hcp Pb in P6₃/mmc | PET-OMat-S (machine-learned potential) | atomic volume: 32 Å^3/atom [lab value: volume = 29.31 Å³/atom (diffraction)]